First-principles data

Formula	Space group	System	measured	Theory	Remark	Average volume per atom [Å³/atom]
Ga3AlP3As	Cm, monoclinic	+1.6% biaxial strain in the (001) plane	-	GFN1-xTB (tight binding)	-	22.8
InAlO3	R32, rhombohedral	+1% biaxial strain in the (0001) plane	-	GGA-PBEsol	-	10.7
2H-CuAlO2	P63/mmc	-	volume 9.99 Å³/atom (diffraction)	DFT-LDA	-	9.6
SnC	P63mc	started as P63mc	-	GGA-PBE	-	16.4
ordered NiGe0.5Si0.5	Pmm2, orthorhombic	+2.4% uniaxial strain along [100]	-	PET-OMat-S (machine-learned potential)	-	12.4
Bi3SbTe6	R3m	+2% biaxial strain in the (0001) plane	-	PBE+D3(BJ)	-	33.7
Pt2Ni2GeSi3	Pm, monoclinic	-	-	PET-OMat-S (machine-learned potential)	-	14.2
indium monoselenide (InSe)	I4/mcm, tetragonal	-	-	r²SCAN	-	28.3
ordered MgS0.5Se0.5	P3m1, trigonal	-	-	GGA-PBEsol	-	24.3
Ge3C	P3m1	-	-	PET-OMat-S (machine-learned potential)	-	17.6
Mg2TlGaI8	Cmmm, orthorhombic	-	-	GGA-PBEsol	-	36.7
Tl2Ga2SeTe3	Fmm2	-	-	GGA-PBEsol	-	28.4
ordered Sn0.5Ge0.5	Pmm2, orthorhombic	-	-	GFN1-xTB (tight binding)	-	28.3
B4 magnesium selenide	-	-	-	r²SCAN	-	26.2
LuTmIn2	Fm-3m, cubic	-	-	r²SCAN	doubtful: the cell may not be fully relaxed	25.8
PbSnSTe	Pmm2, orthorhombic	-	-	DFT-LDA	-	29.1
IrNiSi2	Pmn21	-1.5% biaxial strain in the (001) plane	-	GGA-PBEsol	-	12.9
GeSi2O6	C2, monoclinic	+2.4% biaxial strain in the (010) plane	-	rigid-ion Morse (force field)	-	14.4
AlB2-type zirconium diboride	-	-	volume 10.18 Å³/atom (diffraction)	PW91	-	10.3
Ir2PtNiSi4	Pm, monoclinic	-3% biaxial strain in the (100) plane	-	r²SCAN	-	13.5
CsAuO	Cmcm, orthorhombic	-	CsAuO (I4/mmm): volume 26.54 Å³/atom (diffraction)	GGA-PBE	-	32.8
NiHgGe4	P4/mmm	at 6 GPa	-	GGA-PBE	-	18.6
wurtzite magnesium oxide	-	at 4.5 GPa	MgO (Fm-3m) at ambient pressure: volume 9.28 Å³/atom (77 K, diffraction)	PW91	-	11.0
Mg2ScPO2	I4/mmm, tetragonal	at 4 GPa	-	SevenNet-0 (machine-learned potential)	-	13.5